Task: estimate the r2SCAN result for the (100) surface of D022 TaAl3 [I4/mmm] (3.8 Å film).
Answer: work function 4.41 eV
Measurements on TaAl3 (phase not stated) find a work function of 3 eV (1500 K, approximate).

Task: estimate the PBEsol result for the neutral point defect v_F in CaF2 [I4/mmm, #139] (24-atom supercell at +1.5% (001) epitaxial strain).
Answer: net spin moment of the cell 1 μB and largest spin moment on one atom 0.043 μB

Q: What does PBEsol give for Ta2GaAg5 [P-4m2, #115]?
A: The density of states within about 0.4 eV of the Fermi level is 0.547 states/eV per atom.

Q: What does PBE+D4 give for In2C3N6 [R-3c, #167] (remark: doubtful: it includes the strain energy of another functional's geometry)?
A: The formation energy is 0.01 eV per atom.

Task: estimate the r2SCAN result for AgInTeSe [Pmm2, #25].
Answer: elastic Debye temperature 164.1 K

Q: What does LDA give for a two-dimensional crystal of GeBi2Te4 [R3m, #160] (1 ML) (remark: doubtful: it includes the strain energy of another functional's geometry)?
A: The formation energy is -0.07 eV per atom.

Task: estimate the GW (G0W0 from PBEsol) result for YScGeSiO7 [P1, #1].
Answer: calculated band gap 6.72 eV

Q: What does HSE06 give for the (10-10) 4H-Ge surface [P63/mmc, #194] (3.5 Å layer with hydrogen surface passivation)?
A: The calculated band gap is 2.38 eV.

Q: What does r2SCAN give for a (111)-oriented slab of Cu (thickness ≈ 10 Å, Ni substituted for the outermost Cu)?
A: The density of states within about 0.2 eV of the Fermi level is 0.732 states/eV per atom, the spin polarisation near the Fermi level is -56.86 % and the largest spin moment on one atom is 0.797 μB.

Task: estimate the PBEsol result for the point defect Cd_Ag in anti-CdI2-type Ag2O (1 out of 18).
Answer: density of states within about 0.4 eV of the Fermi level 0.516 states/eV per atom

Task: estimate the PBE result for In4Al3GaO12 [R3].
Answer: calculated band gap 2.07 eV

Q: What does HSE06 give for the (11-20) CdHgSTe surface [P3m1, #156] (film thickness 6.6 Å)?
A: The electron affinity is 3.90 eV.

Task: estimate the PET-OMAD-S (machine-learned potential) result for MgHgZn3S5 [R3m, #160].
Answer: lowest optical phonon at the zone centre (negative if imaginary) 29.70 cm⁻¹

Task: estimate the LDA result for Bi5SbSe3Te3 [P3m1, #156].
Answer: formation energy -0.23 eV per atom

Task: estimate the HSEsol result for Nb substituting for Ti in tetragonal PbTiO3 [P4mm] (under +2% of biaxial strain in the (001) plane, 1 in 8) (remark: doubtful).
Answer: net spin moment of the cell 0.500 μB and largest spin moment on one atom 0.074 μB

Task: estimate the optB88-vdW result for a two-dimensional crystal of ScSbSeTe2 [R3m, #160] (3L) (remark: doubtful).
Answer: work function 5.86 eV

Q: What does PBEsol give for InAlN2 [Pmn21, #31] (remark: doubtful)?
A: The mean electronic relative permittivity is 6.273 and the long-wavelength refractive index (mean over directions) is 2.505.

Q: What does LDA give for a neutral K antisite on the Rb site (site 1 of 2) in Au<sub>2</sub>K<sub>3</sub>O<sub>2</sub>Rb<sub>3</sub> [P-4m2] (supercell size: 30 atoms, reference: pure elements) (remark: doubtful: it includes the strain energy of another functional's geometry)?
A: The formation energy is 0.05 eV.

Q: What does PET-MAD-S 1.6 (machine-learned potential) give for cubic HgTe?
A: The shear modulus (Hill average) is 8.89 GPa, the Young's modulus (Hill average) is 24.74 GPa, the elastic constant C11 is 43.14 GPa, the elastic constant C12 is 35.24 GPa, the elastic constant C44 is 15.18 GPa and the Poisson's ratio (Hill average) is 0.391.
Experiment gives it a shear modulus of 14.6 GPa (290 K, Hill average from single-crystal stiffnesses), a Young's modulus of 39.4 GPa (290 K, Hill average from single-crystal stiffnesses), a C11 of 54.8 GPa (zincblende, 290 K), a C12 of 36.6 GPa (zinc blende, 300 K), a C44 of 20.4 GPa (single crystal, 290 K) and a Poisson's ratio of 0.344 (isotropic average of measured elastic constants).

Task: estimate the PBEsol result for TaNbP2 [Imm2, #44] (remark: doubtful: it includes the strain energy of another functional's geometry).
Answer: formation energy -1.06 eV per atom

Q: What does HSEsol give for the (11-20) CdHgSeTe surface [P3m1, #156] (film thickness 4.5 Å)?
A: The calculated smallest direct gap is 2.543 eV.

Q: What does PBE give for the neutral point defect Li_In in LiPtIn2 [Fm-3m, #225] (supercell size: 32 atoms)?
A: The density of states within about 0.4 eV of the Fermi level is 0.268 states/eV per atom.

Q: What does r2SCAN give for a neutral Ga vacancy in Cr2GaC MAX phase [P63/mmc] (32-atom cell)?
A: The density of states within about 0.4 eV of the Fermi level is 0.767 states/eV per atom.

Task: estimate the PBEsol result for the point defect Cd_In in a sheet of InGaSe2 (11.1% Cd doping).
Answer: height between the outermost atoms 5.116 Å, mean distance from the doped site to its 4 nearest neighbours 2.606 Å and change in area per atom 1.364 %